DFT results

Calculations on In6I5Br (space group C2/m, no. 12) with r2SCAN+rVV10 yield a computed least direct gap of 0.97 eV and a computed band gap with spin-orbit coupling of 0.91 eV. With HSE, we obtain for Ca2Zr3O8 (space group C2/m) a computed least direct gap of 5.51 eV and a computed band gap with spin-orbit coupling of 5.40 eV. Calculations on C16H12F2N2O2 (space group P-1, no. 2) with r2SCAN+rVV10 yield a computed least direct gap of 2.63 eV. Calculations on C15H14ClN5O4 (space group C2/c, no. 15) with HSE yield a computed least direct gap of 3.44 eV and a computed band gap with spin-orbit coupling of 3.44 eV. With HSE, we obtain for Li4MnSbO6 (space group C2, no. 5) a computed least direct gap of 2.90 eV and a computed band gap with spin-orbit coupling of 2.82 eV. With r²SCAN, we obtain for RbHgPd2F8 (space group P-1) a computed least direct gap of 0.26 eV and a computed band gap with spin-orbit coupling of 0.18 eV. With HSE, we obtain for C20H30Br2Th (space group Fmm2, no. 42) a computed least direct gap of 4.03 eV, a computed band gap with spin-orbit coupling of 3.97 eV and a computed least direct gap with spin-orbit coupling of 3.97 eV. With HSE, we obtain for chalcopyrite BeGeN2 a computed least direct gap of 4.51 eV and a computed band gap with spin-orbit coupling of 4.46 eV. Experiment gives BeGeN2 (Pmc21) a band gap of 4.9 eV (powder, diffuse reflectance). Calculations on Rb3SiH7 (space group P4/mbm, no. 127) with HSE yield a computed least direct gap of 4.17 eV and a computed band gap with spin-orbit coupling of 3.88 eV. With HSE, we obtain for sodium magnesium tantalum oxide (Na3Mg2TaO6) (space group C2/m, no. 12) a computed least direct gap of 6.19 eV, a computed band gap with spin-orbit coupling of 6.02 eV and a computed least direct gap with spin-orbit coupling of 6.12 eV. With r2SCAN+U, we obtain for potassium gadolinium cobalt oxide (KGdCoO3) (space group Cmcm, no. 63) a computed least direct gap of 1.48 eV. Calculations on Na2CuMgCl5 (space group Cmc21) with HSE yield a computed least direct gap of 3.82 eV and a computed band gap with spin-orbit coupling of 3.78 eV.